DFT results

PBEsol run on TiAl3 (space group Cmmm, no. 65) finished: electron-phonon coupling constant λ = 0.310, electrons' mean free path at 300 K = 10.19 nm
PBEsol run on antifluorite K2Se (space group Fm-3m, no. 225), at 3 gigapascals finished: Poisson's ratio (Hill average) = 0.374, longitudinal speed of sound in a polycrystal = 3.898 km/s, transverse speed of sound in a polycrystal = 1.748 km/s, elastic Debye temperature = 184.5 K
GW (G0W0@PBE) run on MgO (space group Fm-3m, no. 225) finished: calculated band gap = 7.2 eV [observed: band gap 7.8 eV (direct)]
SevenNet-0 (machine-learned potential) run on TiHfCO (space group P4/mmm) finished: bulk modulus = 238 GPa
PET-OMAD-S (machine-learned potential) run on gamma-MoC finished: formation energy = -0.2 eV/atom [observed: formation enthalpy -8.4 kJ/mol (simple hexagonal, 298 K)]
GFN1-xTB (tight binding) run on cubic BP, -1% strain applied along the [111] axis finished: volume = 12 Å³/atom [observed: unstrained BP (F-43m): volume 11.77 Å³/atom (diffraction)]
PBEsol run on tetragonal GeO2, (100) biaxial strain, ε = +1.5% finished: calculated band gap = 1.4 eV [observed: unstrained GeO2 (rutile, P42/mnm): band gap 4.6 eV]
PBEsol run on CaCN2 (space group R-3m, no. 166), biaxially strained by +1.5% in the (0001) plane, cell otherwise fixed finished: mean distance to the nearest neighbour = 1.544 Å, shortest distance from C to its first shell of neighbours = 1.236 Å, longest distance from C to its first shell of neighbours = 1.236 Å
PBEsol run on Pt2Al3 (space group P-3m1, no. 164), (0001) biaxial strain, ε = -3% finished: energy relative to the unstrained cell = 27.06 meV/atom, mean in-plane stress, positive in tension = -9.485 GPa
PBEsol run on α-GeTe, at 3 gigapascals finished: shear modulus (Hill average) = 43.58 GPa, Young's modulus (Hill average) = 105.5 GPa, elastic constant C11 = 129.6 GPa, elastic constant C12 = 24.54 GPa, elastic constant C13 = 40.35 GPa, elastic constant C33 = 82.93 GPa [observed: GeTe (R3m) at ambient pressure: shear modulus 20 GPa (resonant ultrasound spectroscopy at room temperature), Young's modulus 50.9 GPa (resonant ultrasound spectroscopy at room temperature)]
PBE0@PBE run on K2PdBr4 (space group P4/mmm, no. 123), at the lattice parameters of K2PdCl4 finished: calculated band gap = 3.0 eV [observed: unstrained K2PdBr4 (P4/mmm): optical gap 1.82 eV (single crystal, 8 K, optical absorption)]
vdW-DF2 run on V2CN (space group P-6m2, no. 187) finished: density of states within about 0.2 eV of the Fermi level = 0.654 states/eV per atom, mean Fermi velocity = 3.540 10⁵ m/s
PBEsol run on AgPdSn2 (space group P-3m1, no. 164) finished: resistivity at 300 K = 12 μΩ cm
PBE run on AlB2-type YB2 finished: density of states within about 0.2 eV of the Fermi level = 0.327 states/eV per atom, mean Fermi velocity = 6.011 10⁵ m/s
PBEsol run on rock-salt BaS (space group Fm-3m) finished: volume = 32 Å³/atom [observed: volume 32.58 Å³/atom (diffraction)]
PBEsol run on L12 TaIr3 finished: lattice constant a = 3.885 Å, density = 21.45 g/cm³, mean distance to the nearest neighbour = 2.747 Å [observed: a = 3.889 Å (diffraction), density 20.6 g/cm³ (approximate)]
PBEsol run on InSb-I finished: lattice constant a = 6.522 Å, mean distance to the nearest neighbour = 2.824 Å, mean distance from In to its 4 nearest neighbours = 2.824 Å [observed: a = 6.479 Å (zincblende)]
PET-MAD-S 1.6 (machine-learned potential) run on ordered Sc0.5Al0.5N (space group P3m1, no. 156) finished: formation energy = -1.7 eV/atom
PBEsol run on CaMg2Sb2 (space group P-3m1) finished: calculated smallest direct gap = 1.363 eV
r²SCAN run on zinc-blende GaAs, at 2 gigapascals finished: volume = 22 Å³/atom [observed: GaAs (F-43m) at ambient pressure: volume 22.59 Å³/atom (diffraction)]
PBEsol run on Li (space group Im-3m) finished: electron-phonon coupling constant λ = 0.456, electrons' mean free path at 300 K = 11.48 nm [observed: Li (phase not stated): electron–phonon coupling constant 0.45 (point-contact (transport-like) lambda, free-electron model, point-contact spectroscopy)]
LDA run on AlWMoNi (space group F-43m, no. 216) finished: volume = 14 Å³/atom
PBE run on CuAu-ordered InGaP2 (space group P-4m2), -1% biaxial strain in the (001) plane finished: calculated band gap = 1.0 eV [observed: InGaP2 (phase not stated): band gap 1.83 eV (p-type)]
PET-OMAD-S (machine-learned potential) run on WC-type NbN (space group P-6m2) finished: shear modulus (Hill average) = 186.9 GPa, Young's modulus (Hill average) = 463.3 GPa, elastic constant C11 = 514.5 GPa, elastic constant C12 = 173.2 GPa, elastic constant C13 = 156.4 GPa, elastic constant C33 = 679.1 GPa [observed: NbN (hexagonal epsilon, P63/mmc): shear modulus 201 GPa (ceramic, 300 K, ultrasonic measurements); NbN (ε, hexagonal, P63/mmc): Young's modulus 480 GPa]